DFT results

cubic Ra₂ScPtO₆ (space group Fm3̄m), neutral O self-interstitial (Oᵢ), 40-atom supercell, referenced to the pure elements by hybrid DFT (HSE06) (remark: doubtful: it includes the strain energy of another functional's geometry) => ΔE_f 3.66 eV
InN (indium mononitride) by DFT (LDA) => calculated energy gap 0.00 eV; vs experimental value: band gap 0.7 eV (photoluminescence)
tetragonal MgAu₆ (space group P4/mmm), Au-site Ag (Ag_Au) (8-fold site), substitution level 1/24 by DFT (r2SCAN) => substitution energy 0.03 eV
Al5PAsSb3 (space group Imm2), (010) surface, 4.2 Å film by DFT (r2SCAN) => E_vac − E_CBM 3.68 eV
cubic Pd₂AgZn (space group Fm3̄m), Pd-site Pt (Pt_Pd), substitution level 1/16 by r2SCAN+rVV10 => substitution energy 0.15 eV
monoclinic Zn₁₂In (space group C2/m) by DFT (r2SCAN) => electronic density of states near the Fermi level (within about 0.4 eV) 0.316 states/eV per atom
monoclinic SrPd₄Al₈ (space group C2/m), neutral vacancy on the Al sublattice (V_Al) (10-fold site), cell size N_atoms = 26 by mBEEF => electronic density of states near the Fermi level (within about 0.4 eV) 0.341 states/eV per atom
triclinic Cd₃Tl₂Sb₃ (space group P1̄), Sb-site Pb (Pb_Sb) (next to 3 Cd and 1 Sb), substitution level 1/12 by hybrid DFT (HSE06) (remark: doubtful: it includes the strain energy of another functional's geometry) => substitution energy 0.88 eV
monoclinic Ga₄AlN₃P₂ (space group C2) by hybrid DFT (HSE06) => calculated largest energy gap near the Fermi level 2.385 eV, calculated E_LUMO − E_HOMO 2.385 eV
monoclinic Ta₂V₂C₃ (space group C2/m) by hybrid DFT (HSE06) (remark: doubtful: it includes the strain energy of another functional's geometry) => E_form -0.75 eV atom⁻¹
orthorhombic SrIn₅ (space group Cmmm) by DFT-PBEsol => E_form -0.24 eV atom⁻¹
cubic Nb₆PtGe (space group Pm3̄), neutral antisite Nb on the Ge sublattice (Nb_Ge), cell size N_atoms = 32 by hybrid DFT (HSE06) => electronic density of states near the Fermi level (within about 0.4 eV) 0.885 states/eV per atom
SrCO3 (space group Ama2), (110) surface, 5.4 Å film by DFT-PBEsol => surface energy per unit area 0.42 J m-2
Nb6CP2 (space group C2/m), neutral Nb vacancy (3-fold site), 27-atom cell by HSEsol => electronic density of states near the Fermi level (within about 0.4 eV) 0.403 states/eV per atom
triclinic AgCN₄H₄ (space group P1̄), neutral vacancy on the H sublattice (V_H) (site 3 of 4), cell size N_atoms = 40 by DFT (LDA) => total magnetic moment per cell 1 μ_B
orthorhombic NbV₂C (space group Cmcm), vanadium-site W (W_V), substitution level 1/12 by hybrid DFT (HSE06) => electronic density of states near the Fermi level (within about 0.4 eV) 0.300 states/eV per atom
tetragonal Ta₂Se (space group P4/nmm) by r2SCAN+rVV10 => a-axis length 3.368 Å, lattice parameter c 9.985 Å; vs experimental value: a = 3.375, c = 9.832 Å
tetragonal MnCu₄S₅ (space group I4̄), (100) surface plane, film thickness 4.0 Å by DFT (r2SCAN) (remark: doubtful) => electron work function 5.65 eV
CaZn₂GaAl, (100) surface slab, thickness ≈ 10 Å, indexed as {100} in the underlying tetragonal cell, Sn substituted for the outermost Al by hybrid DFT (HSE06) => electronic density of states near the Fermi level (within about 0.2 eV) 0.331 states/eV per atom
monoclinic CuHgF₅ (space group C2/m) by hybrid DFT (HSE06) => calculated E_LUMO − E_HOMO 2.362 eV, maximum atom-resolved spin moment 1.285 μ_B
cubic Au₄MgIn₇ (space group Fd3̄m), widely separated impurity pair by WC => electronic density of states near the Fermi level (within about 0.4 eV) 0.336 states/eV per atom
cubic Co₈Fe₄Si₃Ge (space group Pm3̄m) by LAK => total magnetic moment per atom 1.50 μB per atom
monoclinic Ta₄W₄Mo₃ (space group C2/m) by MACE-MPA-0 (machine-learned potential) => volume per atom 16.7 Å^3/atom
Sr2Zn3Ga5 (space group P-4m2), neutral H interstitial, 30-atom cell by mTASK (remark: doubtful) => electronic density of states near the Fermi level (within about 0.4 eV) 0.248 states/eV per atom
MgLa2Pt3Sn4 (space group C222) by DFT-PBEsol => electronic density of states near the Fermi level (within about 0.4 eV) 0.407 states/eV per atom
monoclinic Ba₂Zr₃O₈ (space group C2/m) by MACE-MPA-0 (machine-learned potential) => θ_D from elastic constants 345.5 K
tetragonal YSc₂In₃N₆ (space group P4/mmm), neutral vacancy on the N sublattice (V_N) (next to 6 In), 48-atom supercell, referenced to the pure elements by hybrid DFT (HSE06) (remark: doubtful: it includes the strain energy of another functional's geometry) => ΔE_f 1.77 eV
orthorhombic Au₄InSn₂ (space group Pbam) by MACE-MPA-0 (machine-learned potential) (remark: doubtful: it relaxed to a cell whose proportions differ from the given one's by over 8%) => incompressibility 50 GPa
half-Heusler MgPdSb, (110) surface plane, film thickness 15.5 Å by DFT (r2SCAN) => surface energy per unit area 0.94 J m-2
Rb3AuSn4 (space group Pmmn), (100) surface, 7.1 Å film by DFT-PBEsol => surface energy per unit area 0.22 J m-2
orthorhombic RhPtPdSn (space group Pmmm), neutral antisite Rh on the Sn sublattice (Rh_Sn), 32-atom supercell, referenced to the pure elements by hybrid DFT (HSE06) (remark: doubtful: it includes the strain energy of another functional's geometry) => ΔE_f 2.99 eV
NbVMn₂, (110) surface slab, approximately 10 Å thick by hybrid DFT (HSE06) => electronic density of states near the Fermi level (within about 0.2 eV) 0.460 states/eV per atom